Calculated properties

At the MACE-MPA-0 (machine-learned potential) level, monoclinic Cd3HgZnSe5 (Cm) shows a cell volume per atom of 29 A^3/atom.

According to r2SCAN, Cu2S (P43212) (+0.5% uniaxial strain along [110]) (remark: without LO-TO splitting) has a highest Γ-point phonon frequency of 323 1/cm.

At the LAK level, monoclinic Sn2Te3S (Cm) (+3% equibiaxial strain in (010), other strain components zero) shows a density of electronic states g(E) within roughly 0.4 eV on either side of the Fermi level of 0.259 states/eV per atom.

According to PBE+D3(BJ), trigonal Hf2SSeTe2 (P3m1) (ordered P3m1 structure with 30% unlike-atom pairs) has a density of electronic states g(E) within roughly 0.4 eV on either side of the Fermi level of 0.246 states/eV per atom and an energy per atom referenced to the P3m1-ordered phase with 20% unlike pairs of 3.143 meV/atom.

At the HSE06@PBE level, hexagonal PbZnS2 (P-6m2) shows a calculated band gap of 1.0 eV.

According to PBEsol, tetragonal MgZn2O3 (I-4m2) (biaxially strained by +0.5% in the (100) plane) has a cell volume per atom of 12 A^3/atom.

According to PBE+D3(BJ), tetragonal ZnSnO2 (I4mm) has an elastic constant C44 of 21.85 GPa.

When unstrained MnNi2Sn (Fm-3m) is measured, the volume is 13.91 Å³/atom (diffraction). At the PBEsol level, Heusler MnNi2Sn (Fm-3m) (-2% uniaxial strain along [110]) shows a cell volume per atom of 13 A^3/atom.

At the r2SCAN+rVV10 level, monoclinic W3Mo5N8 (Cm) shows a cell volume per atom of 10 A^3/atom.

At the EAM (force field) level, orthorhombic Fe2CoNi (Imm2) shows a cell volume per atom of 11 A^3/atom.

According to MACE-MPA-0+D3(BJ) (machine-learned potential), W2S3Se (Pmc21) has an E − E(Pmm2 ordering) of -1.415 meV/atom.

According to HSE06@PBE, monoclinic SnSiO4 (C2) has a calculated band gap of 4.7 eV.

According to PBEsol, Ca2ZrTiO6 (Fm-3m) has a calculated band gap of 2.4 eV.

At the PBE level, orthorhombic Cd3ZnPbSeTe4 (C222) (constrained to the Cd3ZnHgSeTe4 lattice) shows a calculated band gap of 0.2 eV.

At the PBEsol level, tetragonal CsKH2F4 (I422) (+2.4% equibiaxial strain in (001), other strain components zero) shows an energy relative to the unstrained structure of 1.954 meV/atom and an average in-plane stress (tensile positive) of 1.280 GPa.

According to PBEsol, hexagonal ZrN (P6_3/mmc) (-3% [1-100] uniaxial strain, lateral dimensions fixed) (remark: doubtful) has an avg. Fermi velocity v_F of 4.763 10⁵ m/s.

At the SevenNet-l3i5 (machine-learned potential) level, cubic W3GaC (Pm-3m) shows a bulk modulus B of 232 GPa.

At the PBE level, tetragonal W3MoO12 (P4) (+2% uniaxial strain parallel to [001]) shows a cell volume per atom of 14 A^3/atom.

At the LDA level, monoclinic Pt2Pd2GeSi3 (Pm) (biaxially strained by -1.5% in the (001) plane) shows a d_max from Ge to its first coordination shell of 2.810 Å and a strain perpendicular to the (001) plane of 1.718 %.

According to PBE, orthorhombic Ni4GaGe3 (Pmc2_1) has a maximum local spin moment of 0.000 Bohr magnetons.

At the PBEsol level, HfZrSi2O8 (C222) shows a formation energy per atom of -3.0 eV/atom.

According to PBEsol, tetragonal B2NAs (P-4m2) (biaxially strained by +0.5% in the (110) plane) has an energy relative to the unstrained structure of 0.598 meV/atom and an average in-plane stress (tensile positive) of 2.196 GPa.

At the PBEsol level, orthorhombic MgHgZnTe3 (Imm2) (-2% uniaxial strain parallel to [010]) shows a unit cell dimension a of 4.464 Å, a length of lattice vector b of 4.392 Å, a lattice parameter c of 19.31 Å, a density of 5.905 g/cm3, a mean NN distance of 2.709 Å and a shortest center-to-vertex distance in the Zn coordination polyhedron of 2.645 Å.

At the PBEsol level, rhombohedral CaZn3O4 (R3m) (-2.4% uniaxial strain parallel to [11-20]) shows a directionally averaged hole effective mass (harmonic mean) of 1.017 m_e, an energy relative to the unstrained structure of 1.709 meV/atom and an axial stress under uniaxial loading (tensile positive) of -2.227 GPa.